First-principles data

Q: What does PBE0@PBE give for H2S (P42nm)?
A: The calculated energy band gap is 6.54 eV.

Task: estimate the r²SCAN+rVV10 result for Mo₂SSeTe₂ (P6̄m2, hexagonal) (ordered P6̄m2 structure with 0% unlike-atom pairs).
Answer: mass per unit volume 6.922 g cm⁻³, ⟨d_NN⟩ 2.601 Å, cell length a 3.383 Å and unit-cell edge length c 27.02 Å

Task: estimate the r²SCAN+D4 result for LaGaO₃ (Imma, orthorhombic) (+1.5% (010) biaxial strain, out-of-plane dimension fixed).
Answer: strain energy E_s 7.216 meV per atom and average of the two in-plane principal stresses (tension taken as positive) 6.325 GPa

Task: estimate the LDA result for KNiO₂ (I4̄2d, tetragonal).
Answer: largest on-site spin moment 1.145 Bohr magnetons

Q: What does MACE-MPA-0 (machine-learned potential) give for ScIn₄GaN₆ (C2/m, monoclinic) (under biaxial strain of -0.8% in the (001) plane)?
A: The volume is 12.2 Å³/atom.

Task: estimate the HSE06@PBE result for YNbO₄ (P4̄m2, tetragonal) (at 6 gigapascals).
Answer: calculated energy band gap 3.78 eV
Experimentally, YNbO4 (C2/c) at ambient pressure has a band gap of 4.4 eV (transmittance).

Q: What does PBE give for SnPbSSe (P3m1, trigonal)?
A: The formation energy from the elements is -0.43 eV per atom.

Q: What does GFN1-xTB (tight binding) give for spinel Si₃N₄ (at 15 gigapascals)?
A: The enthalpy difference with respect to the P63/m structure is -135.8 meV per atom.

Q: What does PBE0 give for BaTe₂ (I4/mcm, tetragonal) (under biaxial strain of +2% in the (001) plane)?
A: The calculated energy band gap is 1.72 eV.

Q: What does PBEsol give for NaSr2SiCl (P4mm) (remark: without LO-TO splitting)?
A: The maximum zone-center phonon frequency (no LO-TO splitting) is 260 1/cm.

Task: estimate the PBEsol result for MoCrSb₄ (P2/m, monoclinic) (under biaxial strain of -0.5% in the (001) plane).
Answer: magnetization M 0.00 Bohr magnetons per atom

Q: What does PBE+D3(BJ) give for WMoS₃Se (P3m1, trigonal) (+2% (0001) biaxial strain, out-of-plane dimension fixed)?
A: The hole effective mass (harmonic mean over directions) is 0.669 mₑ, the strain energy E_s is 12.01 meV per atom and the average of the two in-plane principal stresses (tension taken as positive) is 5.151 GPa.

Q: What does PET-OMat-S (machine-learned potential) give for MnVAsSb (P3m1, trigonal) (at 2 gigapascals)?
A: The volume is 17.7 Å³/atom.

Q: What does PBE+D3 give for CsHgBr₃ (Pm3̄m, cubic) (at 0.5 gigapascals)?
A: The volume is 35.0 Å³/atom.
Experiment gives CsHgBr3 (Pm-3m) at ambient pressure a volume of 38.42 Å³/atom (diffraction).

Task: estimate the r²SCAN+rVV10 result for Al3PAs2 (I-4m2).
Answer: elastic stiffness coefficient c33 124.2 GPa, elastic stiffness coefficient c44 60.51 GPa, isotropic Poisson ratio (VRH) 0.262, estimated Vickers hardness (empirical correlation) 7.063 GPa, longitudinal sound speed in the polycrystalline material 6.625 km/s and transverse sound velocity v_t of the polycrystalline aggregate 3.762 km/s

Task: estimate the rev-vdW-DF2 result for PbSiP₂ (R3m, rhombohedral).
Answer: cell length a 3.759 Å, unit-cell edge length c 25.73 Å, mass per unit volume 4.703 g cm⁻³ and ⟨d_NN⟩ 2.356 Å